Simulation summary

CaLaMn2Ge4 (space group I-4m2)
functional: DFT (r2SCAN)
cell volume per atom: 20.9 Å³ per atom

AlAgAsCl7 (space group P63mc)
functional: DFT (r2SCAN)
cell volume per atom: 29.7 Å³ per atom

MnSnO4H (space group Pc)
functional: r2SCAN+rVV10
cell volume per atom: 9.9 Å³ per atom

Co2SrBaO6 (space group P-6m2)
functional: r2SCAN+U
cell volume per atom: 12.6 Å³ per atom

Cu3Tl2O4 (space group I4/mmm)
functional: DFT (r2SCAN)
cell volume per atom: 17.1 Å³ per atom

W2Zn2Cs3Cl13 (space group Cm)
functional: r2SCAN+U+rVV10
cell volume per atom: 27.5 Å³ per atom

Be2Na2Si3O9 (space group Pnma)
functional: DFT (r2SCAN)
cell volume per atom: 11.8 Å³ per atom

La2MgTiO6 (space group I4/m)
functional: hybrid DFT (HSE06)
cell volume per atom: 12.0 Å³ per atom
lab value: La2MgTiO6 (P21/c): volume 12.10 Å³/atom (diffraction)

Ta4GdC5 (space group R-3m)
functional: DFT (r2SCAN)
cell volume per atom: 11.9 Å³ per atom

Pb2Rb2S3 (space group C2/c)
functional: DFT-PBE
cell volume per atom: 42.1 Å³ per atom

GaZn3Mg2 (space group P63/mmc)
functional: DFT (r2SCAN)
cell volume per atom: 16.5 Å³ per atom

Li2SnSe3 (space group Cc)
functional: r2SCAN+rVV10
cell volume per atom: 25.2 Å³ per atom
lab value: volume 25.08 Å³/atom (173 K, diffraction)

ZnMn2Ge (space group P4/mmm)
functional: DFT (r2SCAN)
cell volume per atom: 14.1 Å³ per atom

Mn6Si5 (space group Ibam)
functional: DFT (r2SCAN)
cell volume per atom: 12.3 Å³ per atom

Zn7Mn (space group Fm-3m)
functional: DFT (r2SCAN)
cell volume per atom: 13.9 Å³ per atom

Al7CrO14H4 (space group P1)
functional: r2SCAN+U
cell volume per atom: 7.7 Å³ per atom

Mg2SrBr6 (space group C2/m)
functional: HSE06+D3
cell volume per atom: 28.6 Å³ per atom

cobalt hexafluorozirconate (space group R-3m)
functional: r2SCAN+U
cell volume per atom: 16.5 Å³ per atom
lab value: CoZrF6 (R-3): volume 15.07 Å³/atom (diffraction)

VLiRb2Br6 (space group C2/m)
functional: r2SCAN+rVV10
cell volume per atom: 29.1 Å³ per atom

TbErCl6 (space group P-3)
functional: DFT (r2SCAN)
cell volume per atom: 24.1 Å³ per atom

FeKIO6 (space group P312)
functional: DFT (r2SCAN)
cell volume per atom: 14.5 Å³ per atom

CdMgCs2H6 (space group Fm-3m)
functional: PBE0
cell volume per atom: 15.6 Å³ per atom

TiLaTlO4 (space group P4/nmm)
functional: DFT (r2SCAN)
cell volume per atom: 15.7 Å³ per atom

Li3NiMn2F12 (space group I41md)
functional: r2SCAN+U
cell volume per atom: 10.7 Å³ per atom

Cd2CaGe2 (space group I4/mmm)
functional: DFT (r2SCAN)
cell volume per atom: 22.9 Å³ per atom

tolovkite (IrSbS) (space group P213)
functional: DFT-PBE
cell volume per atom: 18.9 Å³ per atom
lab value: IrSbS (Pca21): volume 18.23 Å³/atom (diffraction)

MnCuSeI (space group Pmm2)
functional: r2SCAN+rVV10
cell volume per atom: 24.9 Å³ per atom

WSI (space group F-43m)
functional: r2SCAN+rVV10
cell volume per atom: 23.2 Å³ per atom

ordered ReO3-type ZrFeF6
functional: DFT (r2SCAN)
cell volume per atom: 16.8 Å³ per atom

AuZnF5 (space group P-1)
functional: DFT (r2SCAN)
cell volume per atom: 13.9 Å³ per atom

Ni9TiHf2 (space group R-3m)
functional: DFT (r2SCAN)
cell volume per atom: 12.2 Å³ per atom

VTi2NaSe4 (space group P-3m1)
functional: r2SCAN+rVV10
cell volume per atom: 19.8 Å³ per atom